DFT results

compound, symmetry, system, theory, remark, result, measured
Ge2 S1 Se1, "Pmn2₁, orthorhombic", "+2.4% biaxial strain in the (010) plane, indexed on the ordered cell", HSE06@PBE, -, calculated widest DOS gap near the Fermi level EF 1.637 eV; calculated energy gap between occupied and unoccupied states 1.637 eV, "unstrained Ge2 S1 Se1 (alloy, Pnma): band gap = 1.38 eV (polarised absorption and photoreflectance)"
Bi1 Sb1 Te3, "R3m, rhombohedral", -, LDA (VWN), doubtful: the gap is so narrow that the bands may be crossed or inverted, calculated minimum direct energy gap 0.042 eV, -
TiO₂ (titanium oxide), "Pnma, orthorhombic", "(001) face, 9.0 Å thick layer", DFT-PBE, -, surface formation energy 0.7 J m⁻², "TiO2 (rutile, P42/mnm): mean surface energy = 2.2 J/m² (anhydrous surface)"
wurtzite AlAs(112̄0) surface, -, 12.0 Å thick layer, DFT-PBE, -, E_vac − E_VBM 5.4 eV, AlAs (F-43m): ionisation energy = 6 eV
In₄AlAs₅ (indium aluminum arsenide), "Cm, monoclinic", -, PET-MAD-S 1.6 (machine-learned potential), -, average volume per atom 27 Å³ per atom, -
PtNiCu₂ intermetallic, "C2/m, monoclinic", "(010) face, 3.9 Å thick layer", EAM (force field), -, surface formation energy 2.4 J m⁻², -
scotlandite (PbSO₃), -, "(010) face, 5.4 Å thick layer", DFT (LDA), -, E_vac − E_VBM 6.1 eV, -
Hf3TiSi2C6, P31m, "Al substituting for Si, 1 in 6", DFT (LDA), -, a 6.172 Å; c lattice constant 4.611 Å; ⟨d⟩ from the doped site to its 4 NNs 2.147 Å; volume change per atom -0.421 %, -
In3 S1 Sb3 Se2 Te6, -, two-dimensional crystal, DFT-PBEsol, doubtful: the cell and its end members may not have kept one structure, enthalpy of mixing from the two-dimensional end members InSbSeTe₂ and InSbSTe₂ of the same structure type -0.547 meV atom⁻¹, -
In₂GaSb₃ (indium gallium antimonide), "P3m1, trigonal", -, PET-OMat-S (machine-learned potential), -, B0 38 GPa, -
Mo3TeSe5, -, sheet, PBE0@PBE, doubtful, E_vac − E_VBM 5.5 eV, -
TlCl (thallium chloride), "Fm3̄m, cubic", "(001) face, 9.8 Å thick layer", PBE0@PBE, -, calculated electronic band gap 4.5 eV, "bulk TlCl (CsCl structure, Pm-3m): band gap = 3.25 eV (4.2 K, indirect, X6+ to R6-)"
SnO (tin oxide), "Pmn2₁, orthorhombic", "two-dimensional crystal, thickness of 3 layers", DFT (LDA), -, E_vac − E_VBM 5.2 eV, "SnO (P4/nmm): ionisation energy = 4.65 eV (film, p-type, measured in air, photoelectron spectroscopy in air)"
PdNiSi₂ (palladium nickel silicide), "P4mm, tetragonal", -, PET-OMat-S (machine-learned potential), -, B0 160 GPa, -
BiNbO₄ (bismuth niobium oxide), "P2/c, monoclinic", -, DFT-PBE, -, a 5.287 Å; cell length b 5.734 Å; c lattice constant 5.410 Å, -
As2 Ga1 In2 P1(100) surface, "I4̄m2, tetragonal", 8.4 Å thick layer, rSCAN, doubtful: it includes the strain energy of another functional's geometry, surface formation energy 0.6 J m⁻², -
Ag3 As1 O4, "P4̄3n, cubic", "Sn_As, 1 of 4 replaced", DFT-PBE, -, substitutional energy 1.0 eV, -
MoSi2-type CuZr₂, -, -, DFT-PBEsol, -, D(E) averaged from about 0.4 eV below to about 0.4 eV above EF 0.702 states/eV per atom, -
orthorhombic PtSi(001) surface, "Pnma, orthorhombic", 8.9 Å thick layer, PW91, -, D(E) averaged from about 0.2 eV below to about 0.2 eV above EF 0.388 states/eV per atom, -
S5 Se2 Sn4 Te1, "Cm, monoclinic", -, MACE-MPA-0 (machine-learned potential), -, formation energy -0.3 eV atom⁻¹, -
C1 N1 Nb1 Ta1(112̄0) surface, "R3m, rhombohedral", 9.4 Å thick layer, DFT-PBEsol, -, surface formation energy 3.0 J m⁻², -
BaSrTi₂O₆ (barium strontium titanium oxide), "P4/mmm, tetragonal", -, SevenNet-0 (machine-learned potential), -, average volume per atom 13 Å³ per atom, -
2H-SnS₂, "P3̄m1, trigonal", "two-dimensional crystal, 1-layer slab", PBE+D3(BJ), -, cleavage energy 0.3 J m⁻², -
As3 Ga4 P1(010) surface, "Cm, monoclinic", 4.0 Å thick layer, DFT-PBEsol, -, electron affinity 3.7 eV, -